We ran HSE06 hybrid DFT on MoPd4 (R-3m) ((0001) biaxial strain, ε∥ = +1.5%, ε⊥ = 0) and found that its theoretical energy band gap is 0.00 eV.
We ran GAM on RbAgSe (P63/mmc) (in the RbAgS lattice) and found that its theoretical energy band gap is 0.35 eV.
Measurements on Mg0.25Zn0.75Te (alloy, F-43m) find a band gap of 2.4 eV (UV-vis-NIR transmittance). When ordered Mg0.25Zn0.75Te (R3m) is calculated with HSE06 hybrid DFT, the theoretical energy band gap is 2.23 eV.
When Te2O2I7Br (P1) (on the lattice of W2O2I7Br) is calculated with HSE06 hybrid DFT, the theoretical energy band gap is 0.72 eV.
When NbTe2Br2 (P-1) (+4.5% isotropic strain within the (001) plane) is calculated with M06-HF, the theoretical energy band gap is 5.88 eV.
When BaBi2Se4 (R-3m) (in the BaBi2S4 lattice) is calculated with HSE12, the theoretical energy band gap is 1.21 eV.
In the lab, unstrained Pd (Fm-3m) shows a band gap of 0 eV (a metal, no gap). When dhcp Pd (P63/mmc) (-1.6% uniaxial strain along [11-20]) is calculated with HSE06 hybrid DFT, the theoretical energy band gap is 0.00 eV.
When Li2YO6I (R-3) (P = 8 GPa) is calculated with DFT (PBEsol), the theoretical energy band gap is 3.16 eV.